Computed values

HgF₂ (Fm3̄m), uniaxial [111] strain of -0.8%
functional: PBEsol
remark: without LO-TO splitting
ω_max(Γ): 242 cm-1

GaIn₂P₃ (P3m1)
functional: PET-OMAD-S (machine-learned potential)
remark: without LO-TO splitting
ω_max(Γ): 350 cm-1

ZnO, uniaxial [0001] strain of -2%
functional: PBEsol
remark: without LO-TO splitting
ω_max(Γ): 532 cm-1
measured: ZnO (P63mc): highest zone-centre phonon 552 cm⁻¹ (the silent B1 mode, at 10 K, by inelastic neutron scattering, on a single crystal)

HfTa₃Al₂C₂ (P3m1)
functional: PBEsol
remark: without LO-TO splitting
ω_max(Γ): 671 cm-1

B2 YZn (Pm-3m), -1.5% uniaxial strain along [001]
functional: PBEsol
remark: without LO-TO splitting
ω_max(Γ): 149 cm-1

TiN, uniaxial ε_[110] = -3.6%, ε⊥ = 0
functional: r²SCAN
remark: without LO-TO splitting
ω_max(Γ): 584 cm-1

GaAlBAs3 (P3m1), +3% biaxial strain in the (11-20) plane
functional: PBEsol
remark: without LO-TO splitting
ω_max(Γ): 583 cm-1

L12 LaPd₃
functional: PBE
remark: without LO-TO splitting
ω_max(Γ): 155 cm-1

Ru₂GeTa (P4/mmm)
functional: r²SCAN
remark: doubtful; without LO-TO splitting
ω_max(Γ): 216 cm-1

NaI (Fm3̄m)
functional: PBE
remark: without LO-TO splitting
ω_max(Γ): 103 cm-1
measured: NaI (Fm-3m): highest zone-centre phonon 115 cm⁻¹ (film, far-infrared transmission)

RuIrPtCu (P3m1)
functional: r²SCAN
remark: without LO-TO splitting
ω_max(Γ): 259 cm-1

AlBN₂ (R3m)
functional: PET-OMAD-S (machine-learned potential)
remark: without LO-TO splitting
ω_max(Γ): 1022 cm-1

BeTe (F4̄3m)
functional: PBE
remark: without LO-TO splitting
ω_max(Γ): 461 cm-1
measured: BeTe (F-43m): highest zone-centre phonon 461 cm⁻¹ (film, Raman scattering)

LiAsF₆ (R3̄)
functional: PBEsol
remark: without LO-TO splitting
ω_max(Γ): 665 cm-1
measured: highest zone-centre phonon 712 cm⁻¹ (powder, infrared absorption)

B2NP (P-4m2)
functional: PBEsol
remark: without LO-TO splitting
ω_max(Γ): 907 cm-1

NaZn₂ (Fd3̄m)
functional: LDA
remark: without LO-TO splitting
ω_max(Γ): 213 cm-1

TaW₂ (I4/mmm)
functional: PBE
remark: without LO-TO splitting
ω_max(Γ): 205 cm-1

antiperovskite Sc₃InC
functional: PBEsol
remark: without LO-TO splitting
ω_max(Γ): 451 cm-1

Hf₂ZrC₂N (I4mm)
functional: PBEsol
remark: without LO-TO splitting
ω_max(Γ): 617 cm-1

LiNiBC (P4/nmm)
functional: LDA
remark: without LO-TO splitting
ω_max(Γ): 1249 cm-1

AlB2-type TiB₂ (P6/mmm)
functional: PET-OMAD-S (machine-learned potential)
remark: without LO-TO splitting
ω_max(Γ): 887 cm-1

AlB2-type YB₂ (P6/mmm), uniaxial [112̄0] strain of +1%
functional: r²SCAN
remark: without LO-TO splitting
ω_max(Γ): 630 cm-1

rock-salt ZrC, under biaxial strain of +1.5% in the (001) plane
functional: r²SCAN
remark: without LO-TO splitting
ω_max(Γ): 427 cm-1
measured: unstrained ZrC (Fm-3m): zone-centre TO phonon 13 THz (zone-centre optical mode, TO and LO not distinguished)

hcp Mg (P63/mmc)
functional: PBEsol
remark: without LO-TO splitting
ω_max(Γ): 255 cm-1
measured: highest zone-centre phonon 7.23 THz, or 241 cm⁻¹ (hcp, 290 K, Γ3+ mode, from force-constant fit to measured phonon data)

AlB2-type HfB2 (P6/mmm), at 10 GPa
functional: PBEsol
remark: without LO-TO splitting
ω_max(Γ): 858 cm-1

half-Heusler NbRuSb (F-43m)
functional: PBEsol
remark: without LO-TO splitting
ω_max(Γ): 233 cm-1

hexagonal LaCl₃
functional: PET-OMAD-S (machine-learned potential)
remark: without LO-TO splitting
ω_max(Γ): 211 cm-1
measured: highest zone-centre phonon 217 cm⁻¹ (Raman scattering)

Pb₃CdS₄ (R3̄m)
functional: PET-OMAD-S (machine-learned potential)
remark: without LO-TO splitting
ω_max(Γ): 235 cm-1

hexagonal La₂O₃ (P3̄m1), uniaxial [0001] strain of -3.6%
functional: PBEsol
remark: without LO-TO splitting
ω_max(Γ): 444 cm-1
measured: unstrained La2O3 (P-3m1): highest zone-centre phonon 408 cm⁻¹ (single crystal, Raman spectroscopy)

ordered AlP₀.₂₅Sb₀.₇₅ (R3m)
functional: PBEsol
remark: without LO-TO splitting
ω_max(Γ): 414 cm-1

TiSiC₂ (P4̄m2)
functional: PET-MAD-S 1.6 (machine-learned potential)
remark: without LO-TO splitting
ω_max(Γ): 751 cm-1

L12 ScPt3 (Pm-3m)
functional: PBEsol
remark: without LO-TO splitting
ω_max(Γ): 236 cm-1